Simulation summary

GaS (P63mc), on the lattice of GaSe by HSE06@PBE => computed lowest direct bandgap 1.595 eV; vs measured: unstrained GaS (P63/mmc): smallest direct gap = 3.05 eV
ordered Sr0.5Ba0.5ZrO3 (P4/mmm, no. 123) by HSE06@PBE => computed lowest direct bandgap 5.427 eV
ZnHF (F-43m, no. 216) by PBEsol => computed lowest direct bandgap 1.907 eV
rhombohedral BaTiO3 (R3m, no. 160) by HSE06 => computed lowest direct bandgap 4.503 eV; vs measured: BaTiO3 (P4mm): smallest direct gap = 3.05 eV (298 K, optical absorption)